Computed values

Calculations on W3Ag [P2/m] with PBE yield a volume of 16.4 Å³ per atom. With rigid-ion Morse (force field), we obtain for BaSrO2 [R-3m] a volume of 18.8 Å³ per atom. Calculations on PZT 50/50 (Pb₂ZrTiO₆) [P4/mmm] (P4/mmm symmetry prior to optimization) with PBE yield a volume of 13.6 Å³ per atom. With PBEsol, we obtain for TaNb3TiN5 [R3m] (at 4 GPa) a volume of 10.1 Å³ per atom. Calculations on CdBe₃S₂Te₂ [Cmm2] with SevenNet-0 (machine-learned potential) yield a volume of 21.2 Å³ per atom. With MACE-MPA-0+D3(BJ) (machine-learned potential), we obtain for Al2TeSe [R3m] a volume of 27.2 Å³ per atom. With PBEsol, we obtain for Cd₅SeTe₄ [I4/mmm] (at 3 GPa) a volume of 25.0 Å³ per atom. With MACE-MPA-0 (machine-learned potential), we obtain for TiTaC2 [P4/mmm] a volume of 10.7 Å³ per atom. With SevenNet-l3i5 (machine-learned potential), we obtain for LaTi₂SbO₆ [Cm] (at 16 GPa) (remark: doubtful) a volume of 11.4 Å³ per atom. Calculations on CuAlSiSe₄ [Ama2] with PBE yield a volume of 24.0 Å³ per atom. With CHGNet 0.3.0 (machine-learned potential), we obtain for Zr4Al3 [P6/mmm] a volume of 19.8 Å³ per atom. With PET-OMat-S (machine-learned potential), we obtain for WMo₇N₈ [P6̄m2] (-0.8% (0001) biaxial strain) a volume of 10.0 Å³ per atom. Calculations on LiCrSSe [Cm] with PET-OMat-S (machine-learned potential) yield a volume of 17.2 Å³ per atom. Calculations on CuBiOTe [P4/nmm] with PBE yield a volume of 20.1 Å³ per atom. Calculations on rock-salt TiN [Fm-3m] with LDA yield a volume of 9.1 Å³ per atom. In the lab, TiN (Fm-3m) shows a volume of 9.51 Å³/atom (diffraction). With PBEsol, we obtain for Ba₂OS [R3̄m] (-1% (0001) biaxial strain) a volume of 25.3 Å³ per atom.